Simulation summary

crystal  case  functional  lattice constant a [Å]  lattice constant c [Å]  density [g/cm³]  mean distance to the nearest neighbour [Å]  shortest distance from B to its first shell of neighbours [Å]  longest distance from B to its first shell of neighbours [Å]  experiment
alpha-B2O3  -1.5% uniaxial strain parallel to [0001]  r2SCAN meta-GGA  4.350  8.230  2.571  1.368  1.366  1.374  unstrained B2O3 (B2O3-I (hexagonal), P3121): density 2.56 g/cm³; unstrained B2O3 (P3121): a = 4.336, c = 8.34 Å